Calculations on a neutral Vac_Cu center (11-fold site) in monoclinic AgCu4Al5 (space group C2/m) (30-atom supercell) with PBE yield an average nearest-neighbor outward relaxation at the defect site of -0.053 angstrom and a maximum host-atom displacement Δr_max of 0.263 angstrom.

With r2SCAN+rVV10, we obtain for hexagonal ordered Si0.5Ge0.5O2 (space group P6_3) a conduction-band effective mass of 0.53 mₑ.

Calculations on monoclinic HfVO4 (space group P2_1) with PBEsol yield a net spin moment of 0.17 μB/atom.

With PET-OMAD-S (machine-learned potential), we obtain for PtPdSi2 (space group Pmn21) (remark: without LO-TO splitting) a maximum zone-center phonon frequency (no LO-TO splitting) of 396 1/cm.

With PBE, we obtain for an As_Ge center in cubic Ge3C5 (space group P-43m) (substituted fraction x = 1/24) a ΔE_sub of 1.80 eV.

Calculations on C49 TiSi2 (space group Cmcm) with PBE yield a mean atomic volume of 14.4 A^3/atom. When TiSi2 (Fddd) is measured, the volume is 14.14 Å³/atom (diffraction).

With revPBE, we obtain for the (100) surface of GaPSe4 (space group I-4) (12.0 Å film) (remark: doubtful: it includes the strain energy of another functional's geometry) a surface energy per unit area of 0.27 J m⁻².

With PET-OMAD-S (machine-learned potential), we obtain for trigonal In2GaP3 (space group P3m1) a formation enthalpy of -0.24 eV per atom.

With LDA, we obtain for a nanosheet of monoclinic WMoVS6 (space group Cm) (1 layer thick) (remark: doubtful: it includes the strain energy of another functional's geometry) a formation enthalpy of -1.01 eV per atom.

With PBE+D4, we obtain for anti-Ruddlesden-Popper Sr4Sb2O(100) surface (space group I4/mmm) (12.3 Å slab) a WF of 2.84 eV.

With r2SCAN, we obtain for triclinic Zn15P2S13 (space group P1) (short dopant–dopant distance) (remark: doubtful) a total spin magnetic moment of the cell of 0.125 μB, a largest atomic spin magnetic moment of 0.025 μB and a defect pairing energy (negative when pairing is favourable) of -0.584 eV.

Calculations on a slab cut parallel to the (010) plane of CaSb2 (approximately 9 Å thick) with LDA (remark: doubtful) yield a near-Fermi-level density of states (DOS, window half-width ≈ 0.2 eV) of 0.492 states/eV per atom.

With PBE, we obtain for a Si_In center in rhombohedral ordered Al0.5In0.5 (space group R-3m) (substituted fraction x = 1/16) (remark: doubtful) a c-axis length of 15.01 angstrom.

With RPBE, we obtain for AlSb(110) surface (8.7 Å slab) an EA of 4.06 eV. Measurements on it find an electron affinity of 3.65 eV (single crystal, (110) face, photoelectric threshold minus gap).

Calculations on rhombohedral InGaAsSb(11-20) surface (space group R3m) (8.8 Å slab) with PBE yield a theoretical electronic band gap of 0.71 eV.

With PBEsol, we obtain for a neutral Vac_N center (site 2 of 2) in orthorhombic Hf2NbN3 (space group Immm) (30-atom supercell) a near-Fermi-level density of states (DOS, window half-width ≈ 0.4 eV) of 0.363 states/eV per atom.

With PBEsol, we obtain for tetragonal ordered Cd0.6Hg0.4Se (space group I-4m2) a cell parameter a of 4.336 angstrom, a c-axis length of 30.36 angstrom, a volumetric mass density of 6.594 g cm⁻³, a nearest-neighbor distance averaged over all atoms of 2.643 angstrom and a minimum interatomic distance of 2.639 angstrom.

Calculations on a Ga_Ge center (site 2 of 2) in tetragonal HfZrGe2O8 (space group I-4) (substituted fraction x = 1/4) with PBEsol yield a cell parameter a of 4.886 angstrom, a c-axis length of 10.48 angstrom, an average distance from the dopant site to its 4 nearest neighbors of 1.858 angstrom and a lattice volume change on a per-atom basis of 0.838 %.

With LDA, we obtain for monoclinic Li3Zn2SbO6(010) surface (space group C2/m) (4.5 Å slab) a VBM depth below vacuum of 5.83 eV.

Calculations on cubic C(110) surface (space group Fd-3m) (slab thickness 3.8 Å, H-passivated) with HSE06@PBE yield a theoretical minimum direct energy gap of 3.583 eV. As measured, bulk C (Fd-3m) has a smallest direct gap of 7.3 eV (ultraviolet reflectance with Kramers-Kronig analysis).

Calculations on rhombohedral ScGaZnO4 (space group R3m) with LDA (remark: doubtful: it includes the strain energy of another functional's geometry) yield a formation enthalpy of -2.75 eV per atom.

Calculations on a slab cut parallel to the (110) plane of Li (~11 Å thick, outermost Li replaced by Cd) with PBEsol yield a near-Fermi-level density of states (DOS, window half-width ≈ 0.2 eV) of 0.527 states/eV per atom.

Calculations on the (11-20) surface of TaNbC (space group P3m1) (4.7 Å film) with PBE yield a WF of 3.53 eV.

With PBE, we obtain for tetragonal NaInTe2(101) surface (space group I4/mcm) (10.8 Å slab) a VBM depth below vacuum of 4.92 eV.

Calculations on hcp Cu(11-20) surface (7.7 Å slab) with PBE yield a theoretical electronic band gap of 0.00 eV. Measurements on bulk Cu (Fm-3m) find a band gap of 0 eV (a metal, no gap).

With PBE, we obtain for a nanosheet of CaBiS2F a VBM depth below vacuum of 5.14 eV.

With PBE, we obtain for a P_Se center (site 1 of 3) in a sheet of PdTa2S3Se3 (substituted fraction x = 1/9) a ΔE_sub of 1.22 eV.

Calculations on hexagonal LaCo3NiZn (space group P-6m2) with PET-OMat-S (machine-learned potential) yield a mixing energy relative to LaNi4Zn and LaCo4Zn in the P-6m2 structure of 10.31 meV atom⁻¹.

Calculations on the (100) surface of PdNiSi2 (space group Pmn21) (8.5 Å film) with PBE yield a near-Fermi-level density of states (DOS, window half-width ≈ 0.2 eV) of 0.420 states/eV per atom.

With HSE06@PBE, we obtain for orthorhombic RbNaLi2O2(100) surface (space group Pmn2_1) (5.2 Å slab) a theoretical electronic band gap of 2.72 eV.

With LDA, we obtain for monoclinic HfSnS4 (space group C2/m) (remark: doubtful: it includes the strain energy of another functional's geometry) a formation enthalpy of -1.04 eV per atom.

With PBE, we obtain for a nanosheet of triclinic Nb3Se2S4 (space group P1) (1 layer thick) a WF of 5.86 eV.